Calculated properties

| compound | symmetry | case | measured | theory | result |
|---|---|---|---|---|---|
| Sn5Si7 | P3m1 | - | - | DFT (PBE) | lattice parameter a 4.205 Å; lattice parameter c 20.78 Å |
| OsRuB4 | Pmm2, #25 | - | - | DFT (PBEsol) | lattice parameter a 2.857 Å; cell length b 4.649 Å; lattice parameter c 4.042 Å; D_calc 10.35 g/cm^3; average distance from each atom to its closest neighbor 1.932 Å; minimum nearest-neighbour distance 1.813 Å |
| In2AlAs2Sb | Imm2 | - | - | r2SCAN meta-GGA | lattice parameter a 4.312 Å; cell length b 4.344 Å; lattice parameter c 18.37 Å; D_calc 5.099 g/cm^3; average distance from each atom to its closest neighbor 2.606 Å; minimum nearest-neighbour distance 2.521 Å |
| Cd4ZnSe5 | I-4m2, #119 | P_Se (site 1 of 3), 10% P | - | r2SCAN meta-GGA | lattice parameter a 4.192 Å; lattice parameter c 30.95 Å; mean distance between the dopant and its 4 nearest neighbours 2.520 Å; relative variation of the volume per atom -1.407 % |
| tetragonal SrHfO3 | I4/mcm | - | SrHfO3 (orthorhombic perovskite, Pnma): density 7.6 g/cm³ | DFT (PBEsol) | lattice parameter a 5.708 Å; lattice parameter c 8.250 Å; D_calc 7.763 g/cm^3; average distance from each atom to its closest neighbor 2.170 Å; mean Sr–neighbor distance (8 nearest neighbors) 2.724 Å |
| B2 MnZn | - | - | a = 3.07 Å (diffraction) | DFT (PBE) | lattice parameter a 3.018 Å |
| ZrSnS4 | P2/m, #10 | - | - | PBE+D3(BJ) | lattice parameter a 5.713 Å; cell length b 3.639 Å; lattice parameter c 6.400 Å; D_calc 4.223 g/cm^3; average distance from each atom to its closest neighbor 2.555 Å; conventional unit cell angle β 91.98 degrees |
| Ga2Al2As3Sb | Pmm2, #25 | Ge_Sb, 1 in 4 | - | DFT (PBEsol) | lattice parameter a 4.054 Å; cell length b 8.168 Å; lattice parameter c 5.775 Å; mean distance between the dopant and its 4 nearest neighbours 2.440 Å; relative variation of the volume per atom -1.443 % |
| cesium chloride | Pm-3m, #221 | Br_Cl, 1 in 16 | - | DFT-LDA | lattice parameter a 3.979 Å; mean distance between the dopant and its 8 nearest neighbours 3.491 Å; relative variation of the volume per atom 0.918 % |
| SbTe | P-3m1, #164 | I_Te (site 3 of 3), 1 in 18 | - | PBE+D3(BJ) | lattice parameter a 4.329 Å; lattice parameter c 23.15 Å; mean distance between the dopant and its 6 nearest neighbours 3.346 Å; relative variation of the volume per atom 0.837 % |
| AuSn | Cmcm, #63 | under -1.5% of biaxial strain in the (11-20) plane | - | DFT (PBEsol) | lattice parameter a 4.412 Å; cell length b 7.397 Å; lattice parameter c 5.451 Å |
| Mg2CdO3 | C2/m, #12 | P_O (next to 2 Cd and 4 Mg), 5.56% P | - | DFT (PBEsol) | lattice parameter a 13.87 Å; cell length b 3.147 Å; lattice parameter c 6.344 Å; mean distance between the dopant and its 6 nearest neighbours 2.421 Å; relative variation of the volume per atom 4.992 % |